How well do first-principles methods describe Rh2Se9Cl6 (I41/a)?

### Volume
| source | value | notes |
|---|---|---|
| r2SCAN+rVV10 | 25.82 Å³/atom | calculated |
| measured | 25.97 Å³/atom | 297 K, diffraction |